Calculated properties

At the DFT (PBE) level, VScC2 (#166) (+1.5% biaxial strain in the (0001) plane) shows a volume of 10.7 Å^3/atom.
At the HSE06@PBE level, ZrCdO3 (#161) (+1% biaxial strain in the (10-10) plane) shows a calculated direct band gap of 4.099 eV.
According to DFT (PBEsol), Ni2GaBi (Pmc21) (-2.4% uniaxial strain along [001]) has a lattice parameter along the a axis of 3.734 Å, a unit-cell edge length b of 6.071 Å, a cell parameter along the c axis of 5.576 Å, a mass per unit volume of 10.40 g/cc, a mean nearest-neighbor separation of 2.444 Å and a shortest bond length from Bi to its first coordination sphere of 2.603 Å.
According to DFT (PBEsol), TiSrO3 (#160) has a mass per unit volume of 5.144 g/cc, a mean nearest-neighbor separation of 2.070 Å, a lattice parameter along the a axis of 5.511 Å, a cell parameter along the c axis of 6.755 Å and a mean bond length between the Sr site and its 12 nearest neighbours of 2.757 Å. As measured, TiSrO3 (Pm-3m) has a density of 5.04 g/cm³.
At the vdW-DF2 level, face-centered cubic Au shows a volume of 20.4 Å^3/atom. In the lab, it shows a volume of 16.88 Å³/atom (293 K, diffraction).
According to SevenNet-l3i5 (machine-learned potential), MgGeN2 (#156) has a bulk modulus B of 136 GPa.
According to DFT-LDA, Mg3Zn2O5 (R-3m) (at 8 GPa) has a mh* (harmonic average over directions) of 1.154 mₑ.
According to PET-MAD-S 1.6 (machine-learned potential), KScO2 (R-3m) (+1.5% uniaxial strain along [1-100]) has a wavenumber of the lowest-lying optical phonon at the Brillouin zone centre (negative if imaginary) of 119.4 cm⁻¹.
At the WC level, HgCdCs2Cl6 (#225) shows an electron band mass of 0.18 mₑ.
At the DFT (PBEsol) level, Zn3Au (#221) (on the lattice of AuCu3) shows a calculated band gap of 0.00 eV. When unstrained Zn3Au (primitive cubic, Pm-3n) is measured, the band gap is 0 eV (a metal, no gap).
At the revTPSS level, ordered AlP0.2As0.8 (#160) (+1% biaxial strain in the (0001) plane) shows a volume of 22.8 Å^3/atom.
According to rVV10, InSbSe3 (#160) has a C13 of 23.53 GPa, a C33 of 42.10 GPa, a C44 of 8.82 GPa and a Poisson's ratio (Voigt–Reuss–Hill average) of 0.350.